Simulation summary

Experimentally, TiC (Fm-3m) has a volume of 10.13 Å³/atom (diffraction). With r²SCAN, we obtain for titanium(IV) carbide (P63/mmc) a cell volume per atom of 10 Å^3/atom. With r²SCAN, we obtain for WNiPt (Pmmn) a ΔHf of -0.2 eV atom⁻¹. With r²SCAN, we obtain for Ti3Ta5Ir8Cu3Si8 (0 1 1) (Amm2) (remark: may be polar) a surface energy of 2.2 J/m2. Calculations on Y2CoAl (Pnma) with r²SCAN yield a cell volume per atom of 23 Å^3/atom. With r²SCAN, we obtain for Y6Pd16Al7 (Fm-3m) a bulk elastic modulus of 122 GPa. Calculations on B19 WIr with r²SCAN yield a shear elastic modulus of 195 GPa and a Young modulus of 496 GPa. With r2SCANh, we obtain for HgGaO2 (C2/m) a calculated minimum vertical gap between the valence and conduction bands of 3.00 eV, a calculated energy gap including spin-orbit interaction of 2.00 eV, a crystal density of 8.16 g/cm³ and a decomposition energy ΔEd (compound minus competing phases) of 41 meV atom⁻¹. With r²SCAN, we obtain for Ba8Ag2As2Se3S (0 0 1) (P-4m2) a surface energy of 0.3 J/m2. With r²SCAN, we obtain for MnAl2 (I4/mmm) a mean energy for a set of vacant lattice sites of 0.91 eV. Calculations on BiAlO3 (R-3) with vdW-DF3-opt2 yield a net spin moment of 0.0 Bohr magnetons per atom. With r2SCAN, without spin-orbit coupling, over all directions, we obtain for Na2BeSiSe4 (C2) an electron effective mass m* of 0.52 m0. With r²SCAN, we obtain for the (110) surface of Ag24BiO4(PO4)7 (I23) a surface energy of 0.5 J/m2.